LiScTiO<sub>4</sub> in Imma; HSE06; calculated min. direct gap: 4.17 eV
stannite Cu2ZnGeSe4 in I-42m; HSE06; calculated min. direct gap: 0.88 eV; density: 5.46 g/cm3; vs measured: density = 5.48 g/cm³ (stannite, pycnometry); Cu2ZnGeSe4 (I-4): band gap = 1.38 eV (powder, diffuse reflectance)
Cs2ThI3Cl3 in No. 146; HSE06; calculated min. direct gap: 4.76 eV
SrCdSbH in P4/nmm; r2SCAN; calculated min. direct gap: 0.77 eV
NaLiS in P-43m; HSE06; calculated min. direct gap: 4.20 eV
SrCuAlS<sub>3</sub> in Cmcm; HSE06; calculated min. direct gap: 1.98 eV
rock salt CaS in Fm-3m; HSE06; calculated min. direct gap: 4.32 eV; vs measured: smallest direct gap = 5.34 eV (NaCl structure, 2 K, at X)
CaBe(OH)<sub>4</sub> in I222; HSE06; calculated min. direct gap: 6.66 eV; density: 2.37 g/cm3; E<sub>compound</sub> − E<sub>competing</sub> phases: 59 meV atom⁻¹
RbTlRe2O8 in I-4; r2SCANh; calculated min. direct gap: 4.84 eV; calculated energy gap including spin-orbit interaction: 4.50 eV; density: 5.92 g/cm3; E<sub>compound</sub> − E<sub>competing</sub> phases: 0 meV atom⁻¹
KCrS<sub>2</sub> in R-3m; HSE06; calculated min. direct gap: 2.88 eV
Mg<sub>2</sub>PoTe in I-42d; HSE06; calculated min. direct gap: 2.53 eV
BaTiF<sub>6</sub> in R-3m; r2SCAN; calculated min. direct gap: 5.17 eV
NaOH·3H<sub>2</sub>O in Cm; r2SCAN+rVV10; calculated min. direct gap: 4.88 eV
P<sub>2</sub>O<sub>3</sub> in I2<sub>1</sub>3; PBE; calculated min. direct gap: 4.35 eV
Li<sub>4</sub>TeO<sub>5</sub> in P-1; HSE06; calculated min. direct gap: 5.08 eV; calculated energy gap including spin-orbit interaction: 4.90 eV
6R-PbI<sub>2</sub>; HSE06; calculated min. direct gap: 2.93 eV; vs measured: PbI2 (P-3m1): band gap = 2.4 eV
CsRbTe<sub>2</sub> in Pmc2<sub>1</sub>; HSE06; calculated min. direct gap: 1.85 eV
Cs<sub>2</sub>RuO<sub>4</sub>Cl<sub>2</sub> in R3m; r2SCAN; calculated min. direct gap: 0.90 eV
CuCoF6 in P21/c; r2SCAN+U; calculated min. direct gap: 1.77 eV
OsSbAs in P2/m; HSE06; calculated min. direct gap: 1.35 eV
Gd<sub>2</sub>BrCl<sub>3</sub> in P-3m1; r2SCAN+rVV10; calculated min. direct gap: 1.38 eV
CaU<sub>3</sub>O<sub>10</sub> in P-1; r2SCAN; calculated min. direct gap: 2.12 eV
TlAsSe2 in R-3m; HSE06; calculated min. direct gap: 0.50 eV
BaGd<sub>2</sub>Th<sub>2</sub>O<sub>8</sub> in R-3m; HSE06; calculated min. direct gap: 4.83 eV
Li<sub>2</sub>CdGeO<sub>4</sub> in Pmn2<sub>1</sub>; HSE06; calculated min. direct gap: 4.34 eV
Mg<sub>2</sub>SiS<sub>4</sub> in I-42m; HSE06; calculated min. direct gap: 5.02 eV
BiCd<sub>2</sub>VO<sub>6</sub> in Cmc2<sub>1</sub>; HSE06; calculated min. direct gap: 3.55 eV; vs measured: band gap = 2.78 eV (powder, 295 K, diffuse reflectance)
Cs2SnAs2 in Ibam; HSE06; calculated min. direct gap: 1.88 eV
K<sub>2</sub>CuMnF<sub>8</sub> in P4/m; HSE06; calculated min. direct gap: 3.20 eV
LiNiFeF6 in Cm; PBE; calculated min. direct gap: 0.47 eV
CsKZrF6 in F-43m; HSE06; calculated min. direct gap: 9.30 eV
LiBe<sub>4</sub>Al<sub>3</sub>N<sub>6</sub> in P-3m1; HSE06; calculated min. direct gap: 5.54 eV